Ag3Cu3P2S8 in P1, Zn substituting for Cu (site 2 of 3), 1 in 6 by HSE06 hybrid DFT (remark: doubtful) => computed largest spacing between adjacent energy levels near the Fermi level 0.927 eV [lab value: undoped Ag1.5Cu1.5PS4 (alloy, Pmn21): band gap 2.37 eV (diffuse reflectance)]
ScBi$_2$S$_4$Br in C2/m, monoclinic, Te$_\text{Br}$, on 1 of 6 sublattice sites by DFT (PBEsol) (remark: doubtful: it relaxed to a cell whose proportions differ from the given one's by over 8%) => computed largest spacing between adjacent energy levels near the Fermi level 0.847 eV, computed HOMO-LUMO gap 0.315 eV
Li$_4$MoO$_5$ in P-1, triclinic, Se$_\text{O}$ (site 1 of 5), on 1 of 20 sublattice sites by HSE06 hybrid DFT => computed largest spacing between adjacent energy levels near the Fermi level 2.664 eV, computed HOMO-LUMO gap 2.664 eV
hexagonal Hg$_2$NBr by HSE06 hybrid DFT => computed largest spacing between adjacent energy levels near the Fermi level 2.061 eV, computed HOMO-LUMO gap 2.061 eV
hexagonal Mg$_3$BN$_3$ by HSE12s => computed largest spacing between adjacent energy levels near the Fermi level 2.721 eV, computed HOMO-LUMO gap 2.721 eV
NaAg$_3$HfS$_4$ in P-43m, cubic by r2SCAN0 => computed largest spacing between adjacent energy levels near the Fermi level 3.287 eV, computed HOMO-LUMO gap 3.287 eV
ordered Ga$_{0.375}$Al$_{0.625}$P in Amm2, orthorhombic by HSE06 hybrid DFT => computed largest spacing between adjacent energy levels near the Fermi level 2.259 eV, computed HOMO-LUMO gap 2.259 eV
GaAl$_2$PSb$_2$ in Cm, monoclinic, V$_\text{Sb}$[0], 30 atoms per supercell by HSE06 hybrid DFT (remark: doubtful) => computed largest spacing between adjacent energy levels near the Fermi level 0.685 eV, computed HOMO-LUMO gap 0.000 eV
In3NPAs in Cm, neutral As interstitial, 36-atom cell by HSE06 hybrid DFT => computed largest spacing between adjacent energy levels near the Fermi level 0.349 eV, computed HOMO-LUMO gap 0.000 eV
Cu$_2$ZnSnSe$_4$ in I-42m, tetragonal by HISS => computed largest spacing between adjacent energy levels near the Fermi level 1.206 eV, computed HOMO-LUMO gap 1.206 eV [lab value: Cu2ZnSnSe4 (I-4): band gap 1.0 eV]
ZrTiGe2O8 in Cmm2 by RS-DDH => computed largest spacing between adjacent energy levels near the Fermi level 3.898 eV, computed HOMO-LUMO gap 3.898 eV
In$_3$Si$_3$PTe$_8$ in P1, triclinic, middle pair by HSE06+D3(BJ) (remark: doubtful: the moment doesn't fit the electron count, so bands are partly filled on this k-mesh) => computed largest spacing between adjacent energy levels near the Fermi level 0.740 eV, computed HOMO-LUMO gap 0.000 eV, net spin magnetisation per cell 0.754 Bohr magnetons, max. atomic spin moment m$_s$ 0.066 Bohr magnetons
orthorhombic LaYO$_3$, Lu$_\text{La}$, 12.5% Lu doping by HSE06 hybrid DFT => computed largest spacing between adjacent energy levels near the Fermi level 6.292 eV, computed HOMO-LUMO gap 6.292 eV
AgAlSe$_2$O$_8$ in C2/m, monoclinic, Ta$_\text{Se}$, on 1 of 8 sublattice sites by HSE06 hybrid DFT => computed largest spacing between adjacent energy levels near the Fermi level 2.654 eV, computed HOMO-LUMO gap 0.700 eV, net spin magnetisation per cell 1 Bohr magnetons, max. atomic spin moment m$_s$ 0.508 Bohr magnetons
wurtzite ZnS in P63mc, Be substituting for Zn, 1 in 18 by DFT (PBEsol) => computed largest spacing between adjacent energy levels near the Fermi level 2.283 eV, computed HOMO-LUMO gap 2.283 eV [lab value: undoped ZnS (2H, P63mc): band gap 3.91 eV (2 K, gap at Gamma)]
Fr2ZnF4 in I4/mmm, O substituting for F (next to 1 Zn), 1 in 20 by HSE06 hybrid DFT (remark: doubtful) => computed largest spacing between adjacent energy levels near the Fermi level 2.907 eV
CdMnBr$_4$ in R-3m, rhombohedral, Fe$_\text{Mn}$, on 1 of 4 sublattice sites by DFT-LDA => computed largest spacing between adjacent energy levels near the Fermi level 0.695 eV, computed HOMO-LUMO gap 0.000 eV
BaAg$_2$SiSe$_2$Te$_2$ in Fmm2, orthorhombic, Br$_\text{Se}$, on 1 of 8 sublattice sites by HSE06 hybrid DFT => computed largest spacing between adjacent energy levels near the Fermi level 0.867 eV, computed HOMO-LUMO gap 0.000 eV
pseudowollastonite-type SrSiO$_3$, Cu$_\text{Si}$ (site 2 of 2), on 1 of 6 sublattice sites by HSE06 hybrid DFT => computed largest spacing between adjacent energy levels near the Fermi level 3.121 eV, computed HOMO-LUMO gap 2.006 eV, net spin magnetisation per cell 3 Bohr magnetons, max. atomic spin moment m$_s$ 1.018 Bohr magnetons
ZnSiO$_3$ ilmenite by HSE06 hybrid DFT => computed largest spacing between adjacent energy levels near the Fermi level 5.918 eV, computed HOMO-LUMO gap 5.918 eV
BaGaBO$_3$F$_2$ in P6$_3$/m, hexagonal, Sr$_\text{Ba}$, on 1 of 6 sublattice sites by HSE06 hybrid DFT => computed largest spacing between adjacent energy levels near the Fermi level 7.189 eV, computed HOMO-LUMO gap 7.189 eV
Sr2HfTe4 in Pbam, neutral O interstitial, 28-atom cell by r2SCANh => computed largest spacing between adjacent energy levels near the Fermi level 1.377 eV, computed HOMO-LUMO gap 1.377 eV
RbKLi$_2$Se$_2$ in P4mm, tetragonal, Cl$_\text{Se}$ (site 2 of 2), on 1 of 8 sublattice sites by HSE06 hybrid DFT => computed largest spacing between adjacent energy levels near the Fermi level 2.805 eV, computed HOMO-LUMO gap 0.000 eV
TlBr$_2$I in P6$_3$/mmc, hexagonal by HSE06+SOC => computed largest spacing between adjacent energy levels near the Fermi level 2.459 eV, computed HOMO-LUMO gap 2.459 eV